Computed values

Formula, Symmetry, Functional, V/N [Å^3/atom], experiment
niobium oxide phosphate (NbO(PO4)), No. 9, r2SCAN, 12.9, NbO(PO4) (P4/n): volume 11.97 Å³/atom (diffraction)
orthorhombic perovskite strontium hafnium oxide, No. 62, HSE06, 13.7, -
AcHgIn, P63mc, r2SCAN+rVV10, 29.6, -
MgTi3Ta2N6, C2/m, PBEsol, 9.7, -
LiSc2MgZn2Ga4Al14, No. 99, r2SCAN, 16.4, -
K5Li2Sr2Te3, No. 164, PBEsol, 46.5, -
TlBa2LaTi4O12, Amm2, r2SCAN, 12.9, -
Sr6NiIn2, No. 189, r2SCAN, 37.3, -
FeAl2(PO4)3, R-3c, r2SCAN+U, 11.1, -
Cs4CdGa12Sb6P4, No. 8, r2SCAN, 25.7, -
α-PbO2, Pbcn, r2SCAN+rVV10, 13.5, volume 13.49 Å³/atom (diffraction)
Zr3C2N, No. 164, r2SCAN, 12.8, -